Calculated properties

With r2SCAN, we obtain for Cu₇Ge (Fm3̄m) a net spin moment of 0.0 μB/atom. Calculations on Tl₂SnSb₂Se₆ (P3̄) with a learned potential, harmonic, on a structure that the potential relaxed and DFT didn't yield a frequency of the softest zone-centre optic mode with a machine-learning interatomic potential (negative when imaginary) of 33 cm-1, a ML-potential frequency of the top Gamma-point phonon excluding the LO shift of 237 cm-1, a phonon ω_min over cell-doubling q (ML potential, < 0 if imaginary) of -8 cm-1, an imaginary soft-mode frequency from an ML potential (most negative value, 0 if none) of -8 cm-1 and a phonon ω_max (MLIP) of 248 cm-1. Calculations on the (110) surface of Sm2WN4 (Fddd) with r2SCAN yield a surface energy γ of 1.2 J/m^2. Calculations on BaMg₂Sb₂ (P3̄m1) with diffusion Monte Carlo on cohesion (with LDA's fixed nodes) yield an E_coh (DMC) of 3.00 eV per atom. Calculations on tetratitanium heptaoxide (Ti₄O₇) (P1) with PBEsol+DMFT at 600 K yield a spectral weight on magnetic ions normalised to the total at the poorer edge of the DMFT energy gap, assigned 0 if there is no gap or a broad band sets it of 71 %. Calculations on Cs3MnH5 (I4/mcm) with r2SCAN yield a calculated smallest direct gap of 2.55 eV. Calculations on the (110) surface of In4SbAs3 (P-43m) with r²SCAN+rVV10 yield a surface energy γ of 0.6 J/m^2. Calculations on TeSe (P1) with optB86b-vdW yield an interchain Eb of 219 meV/Å and an E_chain − E_bulk per unit length (free chain vs. most stable solid) of 221 meV/Å. With r2SCAN, we obtain for A-site-ordered perovskite Cu₃Mn₄ThO₁₂ a net spin moment of 0.6 μB/atom. In the lab, it shows a saturation moment per atom of 0.45 μB. With MS2, we obtain for YMgCu4 (F-43m) a formation energy per atom of -0.2 eV per atom. With diffusion Monte Carlo on cohesion (with LDA's fixed nodes, against r²SCAN+rVV10), we obtain for K2Mg3S4 (P2/c) a cohesive energy correction ΔE_coh from diffusion quantum Monte Carlo of -0.15 eV per atom. Calculations on Ag₂CdGeTe₄ (I4̄) with r2SCAN yield a volume of 32 Å3/atom. Calculations on the (110) face of c-titanium disulphide with r2SCAN yield a surface energy γ of 0.6 J/m^2. Calculations on ZnSnAsP (I212121) with HSE06 yield a calculated smallest direct gap of 1.14 eV, a calculated Eg^SOC of 1.07 eV, a mass density of 5.00 g/cc and a decomposition energy ΔEd (compound minus competing phases) of 5 meV atom⁻¹. Calculations on KSbP2S6 (P21) with diffusion Monte Carlo on cohesion (with LDA's fixed nodes) yield an E_coh (DMC) of 3.37 eV per atom. Calculations on Co₂CuGe₂ (Pmma) with r2SCAN yield a net spin moment of 0.2 μB/atom. Calculations on BiInO3 (Pna21) with r2SCAN yield a net spin moment of 0.0 μB/atom. Calculations on the (112) face of HfCoGe (Pnma) with r2SCAN yield a surface energy γ of 2.0 J/m^2. With r2SCAN, we obtain for CuScSeS (C2/m) a net spin moment of 0.0 μB/atom. With HSE06 under pressure (with r²SCAN's cells and pressures), we obtain for Sr2Fe(CN)2 (Ibam) a derivative of the minimum direct HSE06 bandgap with respect to ln V of -1.03 eV. With HSE06, we obtain for Sn2SeS (P21/m) a calculated smallest direct gap of 1.41 eV. With r²SCAN+U, we obtain for Li₄Mn₃O₈ (C2/m) (remark: the magnetic order is undecided) a net spin moment of 0.6 μB/atom. With G0W0@r²SCAN, we obtain for BaSbO₃ (Fm3̄m) a smallest direct energy gap from single-shot GW with r²SCAN orbitals and eigenvalues of 3.01 eV and a minimum direct gap minus fundamental gap from G0W0 on top of r2SCAN of 1.31 eV. When it is measured, the smallest direct gap is 2.54 eV (breathing-distorted cubic perovskite, powder, 300 K, diffuse reflectance spectroscopy). Calculations on Bi5Ru2O12 (C2/m) with r2SCAN yield a mass density of 8.73 g/cc and an energy of cohesion of 4.29 eV per atom. With r2SCAN, we obtain for LaAg₂Al₃ (P6/mmm) a modulus of elasticity in shear of 52 GPa and a modulus of elasticity of 131 GPa. Calculations on the (111) face of Ag₂HgGeTeSe₃ (Cm) with r2SCAN yield a surface energy γ of 0.3 J/m^2. With r2SCAN, we obtain for the (112̄0) face of rhombohedral barium carbodiimide an ionization potential (IP) of 4.2 eV. Calculations on B2 PdAl (Pm3̄m) (u: 3.0, double counting: fixed, bands: r2scan, kelvin: 600) with r²SCAN+DMFT at 600 K with U = 3 eV and a fixed double counting yield a spectral weight on magnetic ions normalised to the total at the poorer edge of the DMFT energy gap, assigned 0 if there is no gap or a broad band sets it of 0.00 %. With r2SCAN, we obtain for the (110) surface of FeCo3Ge (Cmcm) a surface energy γ of 2.2 J/m^2. Calculations on TiAuAl (P6₃/mmc) with r²SCAN+DMFT at 600 K with a fixed double counting yield a spectral weight on magnetic ions normalised to the total at the poorer edge of the DMFT energy gap, assigned 0 if there is no gap or a broad band sets it of 0.00 %. With PBEsol, we obtain for the (001) face of TiV₅ (P1̄) a surface energy γ of 2.5 J/m^2. With r2SCAN, we obtain for the (211) surface of zinc-blende GeSi (F-43m) (remark: may be polar) a surface energy γ of 1.4 J/m^2.